Simulation summary

According to PBEsol, Fe2RhCo (P4/mmm) has a unit-cell edge length a of 2.885 angstrom, a lattice parameter c of 5.815 angstrom, a density of 9.381 g/cm³, a mean distance to the closest neighbouring atom of 2.477 angstrom, a shortest Rh–X distance (X in the first shell) of 2.566 angstrom and a distance from Rh to its farthest first-shell neighbor of 2.908 angstrom.
According to PBEsol, YCuSe2 (P2_1/c) has a unit-cell edge length a of 6.472 angstrom, a b-axis lattice constant of 7.225 angstrom, a lattice parameter c of 6.977 angstrom, a density of 6.352 g/cm³, a mean distance to the closest neighbouring atom of 2.515 angstrom and a β (conventional cell) of 95.82 degrees. Experimentally, YCuSe2 (trigonal, P-3) has a density of 5.57 g/cm³ (X-ray).
At the PBEsol level, ordered In0.5Al0.5N (P3m1) (uniaxial strain ∥ [0001]: +1%) shows a unit-cell edge length a of 3.299 angstrom, a lattice parameter c of 5.503 angstrom, a density of 5.436 g/cm³, a mean distance to the closest neighbouring atom of 1.958 angstrom, a shortest In–X distance (X in the first shell) of 2.100 angstrom and a distance from In to its farthest first-shell neighbor of 2.187 angstrom.
At the PBEsol level, Al3GaO6 (R3) (at 12 GPa) shows a unit-cell edge length a of 4.763 angstrom, a lattice parameter c of 12.90 angstrom, a density of 4.849 g/cm³, a mean distance to the closest neighbouring atom of 1.844 angstrom, a shortest O–X distance (X in the first shell) of 1.838 angstrom and a distance from O to its farthest first-shell neighbor of 2.065 angstrom.
According to PBE, a two-dimensional crystal of MoSeTe (uniaxial strain of -1.2% in the sheet plane, transverse to the shortest primitive vector) has a unit-cell edge length a of 3.447 angstrom, a b-axis lattice constant of 5.867 angstrom, a mean distance to the closest neighbouring atom of 2.601 angstrom, an out-of-plane distance between the outermost atoms of 3.682 angstrom, a shortest Mo–X distance (X in the first shell) of 2.534 angstrom and a distance from Mo to its farthest first-shell neighbor of 2.725 angstrom.
At the PBE level, HfZrGe2O8 (I-4m2) shows a unit-cell edge length a of 6.764 angstrom, a lattice parameter c of 6.331 angstrom, a density of 6.225 g/cm³ and a mean distance to the closest neighbouring atom of 1.837 angstrom.
According to PBEsol, Mo2Co (Fm-3m) (pressurized to 6 GPa) has a unit-cell edge length a of 5.617 angstrom, a density of 9.402 g/cm³, a mean distance to the closest neighbouring atom of 2.432 angstrom, a shortest Co–X distance (X in the first shell) of 2.432 angstrom, a distance from Co to its farthest first-shell neighbor of 2.432 angstrom and a relative volume change of -2.451 %.
According to PBEsol, CrMn2Ni3P3 (Amm2) (-1% biaxial strain in the (010) plane) has a unit-cell edge length a of 3.403 angstrom, a b-axis lattice constant of 10.06 angstrom, a lattice parameter c of 5.772 angstrom, a density of 7.239 g/cm³, a mean distance to the closest neighbouring atom of 2.236 angstrom and a shortest Mn–X distance (X in the first shell) of 2.317 angstrom.
At the r²SCAN level, TiTaNb2Ru4 (Amm2) shows a unit-cell edge length a of 4.335 angstrom, a b-axis lattice constant of 6.593 angstrom, a lattice parameter c of 8.658 angstrom, a density of 10.99 g/cm³, a mean distance to the closest neighbouring atom of 2.674 angstrom and a shortest Ta–X distance (X in the first shell) of 2.673 angstrom.
At the PBE level, FeNiO2 (P4/mmm) (biaxial ε_∥ = -2.25%, (001) plane) shows a unit-cell edge length a of 2.981 angstrom, a lattice parameter c of 4.353 angstrom, a density of 6.289 g/cm³, a mean distance to the closest neighbouring atom of 2.108 angstrom, a shortest Fe–X distance (X in the first shell) of 2.108 angstrom and a distance from Fe to its farthest first-shell neighbor of 2.177 angstrom.
At the PBEsol level, rutile TiO2 (P42/mnm) shows a unit-cell edge length a of 4.591 angstrom, a lattice parameter c of 2.939 angstrom, a density of 4.281 g/cm³, a mean distance to the closest neighbouring atom of 1.942 angstrom, a shortest O–X distance (X in the first shell) of 1.942 angstrom and a distance from O to its farthest first-shell neighbor of 1.977 angstrom. In the lab, TiO2 (P42/mnm) shows a = 4.59, c = 2.96 Å (powder, X-ray diffraction) and a density of 4.2 g/cm³ (rutile).
At the PBE level, PbGeO3 (R3c) shows a unit-cell edge length a of 5.511 angstrom, a lattice parameter c of 13.49 angstrom, a density of 9.207 g/cm³ and a mean distance to the closest neighbouring atom of 2.095 angstrom. Experimentally, PbGeO3 (phase not stated) has a density of 6.54 g/cm³ (single crystal).
According to PBE+U, Co2VMoO8 (C2/m) has a unit-cell edge length a of 9.490 angstrom, a b-axis lattice constant of 8.793 angstrom, a lattice parameter c of 7.733 angstrom and a β (conventional cell) of 113.5 degrees.
At the PBE level, AgInAu2Sn (P3m1) shows a unit-cell edge length a of 4.616 angstrom, a lattice parameter c of 6.121 angstrom, a density of 10.81 g/cm³, a mean distance to the closest neighbouring atom of 2.813 angstrom, a shortest Sn–X distance (X in the first shell) of 2.833 angstrom and a distance from Sn to its farthest first-shell neighbor of 3.572 angstrom.
According to PBE, Tm5Fe9P7 (Amm2) has a unit-cell edge length a of 3.732 angstrom, a b-axis lattice constant of 25.09 angstrom and a lattice parameter c of 6.364 angstrom.
At the LDA level, GeSi2N4 (R3m) (pressurized to 5 GPa) shows a unit-cell edge length a of 5.521 angstrom, a lattice parameter c of 13.60 angstrom, a density of 5.132 g/cm³, a mean distance to the closest neighbouring atom of 1.825 angstrom, a shortest Ge–X distance (X in the first shell) of 1.829 angstrom and a distance from Ge to its farthest first-shell neighbor of 1.949 angstrom.